crystal  space group  case  functional  remark  result  measured
Mo₂S₃Se  No. 156  -3% [0001] uniaxial strain  PBE+D3(BJ)  -  cell parameter a 3.185 angstrom; length of lattice vector c 11.86 angstrom; crystallographic density Dx 5.849 g cm⁻³; average nearest-neighbor distance 2.418 angstrom; shortest center-to-vertex distance in the Mo coordination polyhedron 2.394 angstrom; first-shell Mo bond distance (max.) 2.515 angstrom  -
CaSrTi2O6  P4/mmm  on the lattice of CaSrHf2O6  PBEsol  -  average nearest-neighbor distance 2.198 angstrom; average of the 6 shortest interatomic distances from the Ti site 2.039 angstrom  -
Sr2ZrRuO6  C2/m  -  PBE  -  shortest center-to-vertex distance in the O coordination polyhedron 2.000 angstrom; first-shell O bond distance (max.) 2.088 angstrom  -
MgZnO₂  No. 160  -  MACE-MPA-0 (machine-learned potential)  -  E_f -2.16 eV atom⁻¹  -
La₂In  No. 194  under biaxial strain of +3% in the (0001) plane, other dimensions fixed  MACE-MPA-0 (machine-learned potential)  -  strain energy per atom 16.06 meV atom⁻¹; average in-plane stress (σxx + σyy)/2 (tensile > 0) 2.396 GPa  -
Mg₂Sc₂AlGaO₈  No. 6  +1.6% [100] uniaxial strain  revPBE  -  conduction-band effective mass 0.47 m0  -
Ag₄PdNiSn₂  No. 6  under biaxial strain of +1% in the (001) plane  PBEsol  -  first-shell Sn bond distance (max.) 3.103 angstrom; relative change in the (001) interplanar spacing -1.269 %  -
Ba₂ZrTiS₆  No. 164  under biaxial strain of -2.4% in the (112̄0) plane  PBE0  -  calculated bandgap energy 0.87 eV  -
Bi2Te2Se  -  sheet, +1.5% biaxial strain in its plane  PBE+rVV10L  -  calculated minimum vertical band gap 1.109 eV  -
CoPdNi  P3m1  -3% biaxial strain in the (11-20) plane  EAM (force field)  -  V/N 12.2 Å^3/atom  -
hcp magnesium metal  -  -  PBE  doubtful  average vF 9.250 10⁵ m/s  -
SnCrTe3  -  sheet  HSE06  doubtful: the step to a band edge, which was taken from another method's bands, may not hold here  calculated bandgap energy 0.77 eV  -
ZnSnN2  P-4m2  -  PET-OMat-S (machine-learned potential)  -  arithmetic mean of the Voigt and Reuss shear moduli 68.20 GPa; E_VRH 174.8 GPa; elastic modulus C11 258.4 GPa; elastic modulus C12 49.16 GPa; elastic modulus C13 103.3 GPa; elastic modulus C33 173.6 GPa  -
MgCdSn₂O₆  No. 146  -  HSE06@PBE  -  calculated bandgap energy 3.11 eV  -
Hf₂MoWSi₈  No. 21  -  PBE  -  E_f -0.40 eV atom⁻¹  -
CdHg₂Zn₂S₅  No. 44  -  PBE+D3(BJ)  -  directionally averaged hole effective mass (harmonic mean) 0.233 m0  -
W₃Ru  No. 10  shear strain of +3.6% between the [010] and [100] directions  PBE  -  mean density of states in a window of roughly ±0.2 eV centred on EF 0.877 states/eV per atom; average vF 4.377 10⁵ m/s; strain energy per atom 6.972 meV atom⁻¹; shearing stress 4.047 GPa  -
LiH  Fm-3m  -  HSE06@PBE  -  calculated minimum vertical band gap 3.985 eV  -
tiemannite (mercuric selenide)  -  0.5 GPa  PET-MAD-S 1.6 (machine-learned potential)  without LO-TO splitting  highest optical phonon frequency at Γ 115 cm-1  HgSe (F-43m) at ambient pressure: highest zone-centre phonon = 132 cm⁻¹ (far-infrared reflectivity)
La₂Co₃Ge₃Si₂  No. 72  -  PBE  -  V/N 17.0 Å^3/atom  -
SiSn  No. 21  -  PBE  -  E_f 0.31 eV atom⁻¹  -
Cs₂LiGaCl₆  No. 225  -  PBEsol  -  V/N 25.2 Å^3/atom  -
Bi₃AlO₆  No. 146  -  LDA (VWN)  -  conduction-band effective mass 1.26 m0  -
Cd₂SeTe  No. 156  -  Stillinger-Weber (force field)  -  lowest zone-center optical phonon frequency (negative if imaginary) 62.63 cm-1  -